DFT results

compound, functional, linear-response Néel temperature T_N [K], observed
monoclinic GdNbO4, "r2SCAN linear response, Monte Carlo", 2.0, Néel temperature 1.67 K